DFT results

[PW91] ZnSe (zinc selenide) in Fm-3m: density of states within about 0.2 eV of the Fermi level = 0.285 states/eV per atom, mean Fermi velocity = 4.823 10⁵ m/s
[GGA-PBEsol] TiCo2Be in Fm-3m, (110)-plane biaxial strain: +1.5% (remark: doubtful): density of states within about 0.2 eV of the Fermi level = 0.181 states/eV per atom
[PW91] InN (indium nitride) in P-6m2: density of states within about 0.2 eV of the Fermi level = 0.183 states/eV per atom, mean Fermi velocity = 3.995 10⁵ m/s, energy relative to the wurtzite structure = 576.5 meV/atom
[PBEsol+SOC] B2 iron rhodium in Pm-3m: density of states within about 0.2 eV of the Fermi level = 1.023 states/eV per atom, mean Fermi velocity = 2.891 10⁵ m/s, largest spin moment on one atom = 3.210 μB [experiment: ordered moment 3 μB (CsCl structure, for Fe, neutron scattering)]
[GGA-PBEsol] MnFePd3Ni3 in P-4m2, -1% biaxial strain in the (001) plane: density of states within about 0.2 eV of the Fermi level = 0.684 states/eV per atom, spin polarisation near the Fermi level = -39.09 %, largest spin moment on one atom = 3.647 μB, energy relative to the unstrained cell = 2.094 meV/atom, mean in-plane stress, positive in tension = -2.598 GPa
[r²SCAN] NiCoO2 in R-3m, using the PtCoO2 cell parameters (remark: doubtful): density of states within about 0.2 eV of the Fermi level = 1.579 states/eV per atom, spin polarisation near the Fermi level = -37.36 %
[r²SCAN] AlCo3 in P-6m2, using the FeCo3 cell parameters: density of states within about 0.2 eV of the Fermi level = 0.674 states/eV per atom, mean Fermi velocity = 3.295 10⁵ m/s, spin polarisation near the Fermi level = -45.50 %, largest spin moment on one atom = 1.919 μB
[WC] CsCl-type TiCo: density of states within about 0.2 eV of the Fermi level = 0.984 states/eV per atom, mean Fermi velocity = 3.231 10⁵ m/s, spin polarisation near the Fermi level = 28.89 %, largest spin moment on one atom = 0.865 μB